formula & space group & case & functional & remark & net spin moment [μB per atom] & experiment \\
\hline
TiFe3N & Pm-3m & - & WC & - & 0.28 & - \\
Ba2Co4Ge5 & Cmcm & - & DFT (PBE) & - & 0.00 & - \\
Mn2SeTe & P-6m2 & +1.6% biaxial strain in the (0001) plane & rev-vdW-DF2 & - & 0.00 & - \\
BaSrMn2O6 & P-6m2 & +2.4% axial strain in the [1-100] direction & PBE0 & not the ground state & 0.60 & - \\
Fe3NiB4 & Pmn21 & - & DFT (PBEsol) & - & 0.29 & - \\
L10 NiFe & P4/mmm & +1.2% biaxial strain in the (001) plane & DFT-LDA & - & 1.55 & unstrained Fe0.5Ni0.5 (alloy, Fm-3m): saturation moment per atom 1.56 μB (single crystal, 300 K, disordered, volume magnetization) \\
CrFeCoSi & F-43m & external pressure of 20 GPa & DFT (PBE) & - & 0.61 & CrFeCoSi (alloy, Fm-3m) at ambient pressure: saturation moment per atom 0.705 μB (saturation magnetization) \\
Cs2RbMn3F9 & P63/mmc & - & PBE+U & - & 0.00 & - \\
RuCoAgAl & F-43m & - & DFT (PBEsol) & - & 0.46 & - \\
MnAl2O4 & Fd-3m & cell parameters taken from MnV2O4 & DFT (PBEsol) & - & 0.71 & - \\
NiPS3 & C2/m & +0.5% biaxial strain in the (001) plane & PBE+D3(BJ) & - & 0.00 & - \\
hexagonal Laves phase NbFe2 & - & (0001) in-plane biaxial strain of -1.5% & DFT (PBEsol) & doubtful & 0.15 & - \\
RuRhPtNi & Pmmm & - & DFT (PBE) & - & 0.30 & - \\
Hf2TiSe6 & Immm & - & revPBE & - & 0.07 & - \\
YMoSe3 & P3m1 & (0001) in-plane biaxial strain of +1.2% & DFT-LDA & - & 0.20 & - \\
NaNiSi2O6 & C222 & - & r2SCAN meta-GGA & - & 0.00 & - \\
VWN2Se2 & P4/mmm & - & DFT-LDA & - & 0.02 & - \\
SrMnCO2 & Pmmm & ε = +2% along [100], all other strain components zero & DFT (PBEsol) & - & 0.00 & - \\
NiAs-type CrTe & P63/mmc & ε_biax = +2.4% in the (11-20) plane, all other strains zero & DFT (PBE) & - & 1.82 & unstrained CrTe (hexagonal pyrrhotite structure, P63/mmc): saturation moment per atom 1.2 μB (0 K) \\
CdCuCoF6 & P-31c & - & PBE+U & - & 0.44 & - \\
HfVN2 & P4/mmm & -2.4% axial strain in the [100] direction & r2SCAN meta-GGA & not the ground state & 0.52 & - \\
VSnSe4 & - & 2D sheet & DFT (PBEsol) & - & 0.09 & - \\
CsCrP2Se7 & C2 & +0.5% axial strain in the [100] direction & DFT (PBEsol) & - & 0.27 & - \\
RhCo2Pt3 & P4/mmm & - & DFT (PBE) & - & 0.80 & - \\
CoRuCuAl & I-4m2 & cell parameters taken from CoNiCuAl & DFT (PBEsol) & - & 0.28 & - \\
Sn3V2S2Se8 & P3m1 & - & vdW-DF-cx & - & 0.15 & - \\
Cu2CoGa & Fm-3m & - & SCAN & - & 0.37 & - \\
VMoSSe3 & P3m1 & - & rVV10 & - & 0.16 & - \\
TiCoIrAl & P4mm & - & LAK & - & 0.27 & - \\
CaFeO2 & P4/mmm & - & PW91+U & - & 1.00 & - \\
Pb3SnRu2O9 & P4/mmm & +1% biaxial strain in the (110) plane & DFT (PBEsol) & - & 0.24 & - \\
LaFe7O12 & Im-3 & - & PBE+U & - & 0.25 & - \\